Calculated properties

Q: What does HSE06 hybrid DFT give for Fe2BiSbO8 in Immm (+2.4% strain along [100], no Poisson relaxation)?
A: The theoretical direct band gap is 1.963 eV, the maximum site-projected spin moment is 4.219 μ_B, the strain energy is 8.290 meV per atom and the longitudinal stress in uniaxial tension (+) or compression (−) is 9.417 GPa.

Q: What does r²SCAN+D3(BJ)+SOC give for CaAl3Au4 in P4/mmm (remark: doubtful: it includes the strain energy of another functional's geometry)?
A: The E_f is -0.43 eV/atom.

Measurements on In2Ge2O7 (C2/m) find a volume of 12.54 Å³/atom (diffraction).
Q: What does HSE06 hybrid DFT give for indium germanate in Fd-3m?
A: The V/N is 10.4 Å^3/atom.

Q: What does MVS give for ZnInAsSe in R3m?
A: The directionally averaged hole effective mass (harmonic mean) is 0.249 m_0.